First-principles data

We ran GGA-PBEsol on the (112̄0) surface of Hf₄AlC₂Se (P6̄m2, hexagonal) (5.0 Å thick film) and found that its vacuum work function is 3.74 eV.
We ran HSE06 hybrid DFT on the (0 1 0) surface of Ti₂Ta₂Zn (Fmmm, orthorhombic) (8.7 Å thick film) and found that its vacuum work function is 4.47 eV.
We ran HSEsol on the (1 0 0) surface of Sr₂NbO₄ (I4/mmm, tetragonal) (6.0 Å thick film) and found that its vacuum work function is 2.12 eV.
We ran BLYP on the (110) surface of MgScRhPd (F-43m) (4.5 Å film) and found that its vacuum work function is 3.17 eV.
We ran r2SCAN meta-GGA on the (0001) surface of Au3Ag3Ga (P63/m) (11.8 Å film) and found that its vacuum work function is 4.85 eV.
When the (112̄0) surface of Fe₅Ge (P3̄m1, trigonal) (8.0 Å thick film) is calculated with HSE06 hybrid DFT (remark: doubtful), the vacuum work function is 4.62 eV.
When a (110)-oriented film of MgYAuCu (~7 Å thick, outermost Au replaced by Ag) is calculated with HISS+SOC, the vacuum work function is 3.37 eV.
We ran r2SCAN meta-GGA on the (1 1 0) surface of IrNiCu₄ (P4/mmm, tetragonal) (9.2 Å thick film) and found that its vacuum work function is 4.99 eV.
We ran DFT-LDA on the (1 0 0) surface of Y₂Pt₂Sn (P4/mbm, tetragonal) (11.4 Å thick film) and found that its vacuum work function is 3.46 eV.
We ran r²SCAN+SOC on the (11-20) surface of ScAuIn (P63/mmc) (9.5 Å film) and found that its vacuum work function is 4.22 eV.
When a sheet of 2H-TaS2 (P63/mmc) (1 layer) is calculated with rev-vdW-DF2, the vacuum work function is 6.11 eV. In the lab, TaS2 (P63/mmc) shows a work function of 5.6 eV.
We ran HSE06 hybrid DFT on a (110)-oriented film of Pd₄AuCu (ca. 12 Å thick) and found that its vacuum work function is 5.12 eV.
When a (110)-oriented film of Fe₃PtNi₂ (with a thickness of about 7 Å, orientation given in the ordered crystal's own axes) is calculated with GGA-PBEsol, the vacuum work function is 4.88 eV.
We ran SCAN+rVV10 on a neutral In vacancy (VIn) (6-fold site) in a sheet of In₃Se₄ (28-atom supercell) (remark: doubtful) and found that its vacuum work function is 5.78 eV.
We ran HSE12 on the (101) surface of MgTiAu4 (P4/mmm) (12.7 Å film) and found that its vacuum work function is 4.52 eV.
We ran HSE06 hybrid DFT on the (0 0 1) surface of CaNiIn₂ (Cmcm, orthorhombic) (11.3 Å thick film) and found that its vacuum work function is 4.08 eV.